Computed values

formula  space group  case  method  remark  result  experiment
Na$_3$Ca$_4$(N$_3$)$_3$F$_8$  C2/m  -  r²SCANh  without LO-TO splitting  highest Γ-point phonon frequency 2213 cm^-1  -
CsBa2Pd2Si15  R3  gap: HSE06, wavelength: 365, period: 100, width: 30, height: 150  r²SCAN, with independent particles  -  n$_{film}$(365 nm) 3.51; k$_{film}$(365 nm) 2.58  -
ordered Cd$_{0.25}$Zn$_{0.75}$Sb$_2$  C2  -  r²SCAN  -  volume per atom 32.3 A^3/atom  -
GaAlP2  Pna21  -  r²SCAN  -  volume per atom 20.4 A^3/atom  -
CaYAlSi$_2$  Pnma  -  r²SCAN  -  G-modulus 60 GPa; Young modulus 144 GPa  -
NaTiO$_2$  P6$_3$/mmc  -  r²SCAN  the magnetic order is undecided  net magnetization 0.00 μB per atom  -
trigonal AlGaSi₂As₂  #156  -  HSE  -  electron Fermi-surface complexity factor calculated with the HSE06 hybrid functional 14.3; smallest principal electron effective mass (HSE06) 0.25 m_e; effective mass m* of electrons along the axis of largest mass from the HSE06 hybrid functional 6.83 m_e; minimum same-k energy spacing from the lowest conduction band to the next near the conduction band minimum in HSE06 0.38 eV; assured electron Fermi-surface complexity factor N$_v$*K* at the HSE06 level 14.3; assured conduction-band density of states effective mass at the HSE06 level 2.19 m_e  -
Y2Si7O2  R-3m  -  r²SCAN  -  Debye-averaged speed of sound 4.86 km s⁻¹; longitudinal sound velocity along the fastest direction 7.90 km s⁻¹; speed of the slowest acoustic mode in its slowest direction 4.08 km s⁻¹; polycrystalline acoustic impedance 24.8 MRayl; Cahill's glass limit of the phonon thermal conductivity at room temperature 1.07 W/m-K  -
Cu$_2$S  P6$_3$/mcm  -  HSE  -  volumetric mass density 5.19 g/cm³; decomposition energy (negative if stable) -54 meV atom⁻¹  Cu2S (phase not stated): density 5.8 g/cm³ (298 K)
NaCaMgSbSe  P3m1  -  r²SCAN  -  net magnetization 0.00 μB per atom  -
Ga4Te3Se3  P1  -  r²SCAN  -  optical dielectric constant calculated with r2SCAN 8.21  -
Nd$_2$Zr$_3$O$_9$  P-1  -  r²SCAN  4f moments left out  net magnetization 0.00 μB per atom  -
LiInTi$_2$O$_6$  Pmc2$_1$  -  r²SCAN  -  compression modulus 170 GPa  -
Ti$_2$Ru$_4$BeSi(110) slab  I4$_1$/amd  -  r²SCAN  -  work function Φ 4.57 eV  -
PdSe$_2$  Pnnm  -  r²SCAN  -  volume per atom 23.4 A^3/atom  PdSe2 (Pbca): volume 21.20 Å³/atom (diffraction)
Sr$_5$Sb$_2$O$_2$  Ima2  -  r²SCAN+rVV10  -  volumetric mass density 4.50 g/cm³; decomposition energy (negative if stable) 68 meV atom⁻¹; cohesive energy per atom 4.36 eV/atom  -